Calculated properties

PBE0@PBE gives alpha-quartz SiO2 (P3221) a calculated band gap of 8.29 eV. In experiments on it, the band gap is 9.0 eV (quartz, approximate). PBE gives CGe<sub>7</sub> (#215) a ν<sub>H</sub> of 0.224, an empirical-model Hv of 7.271 GPa, a polycrystalline longitudinal elastic wave velocity v<sub>l</sub> of 5.103 km/s, a polycrystalline shear wave velocity of 3.045 km/s and a Debye temperature from elastic constants of 364.9 K. PBE+U predicts that manganese orthogermanate (Mn<sub>2</sub>GeO<sub>4</sub>) (#19) has a lattice parameter along the a axis of 5.131 Å, a lattice parameter b of 6.368 Å and a c-axis lattice parameter of 10.88 Å. r2SCAN gives zirconium orthosilicate (ZrSiO<sub>4</sub>) (#125) a V/N of 9.8 Å³/atom. In experiments on ZrSiO4 (I41/amd), the volume is 10.95 Å³/atom (diffraction).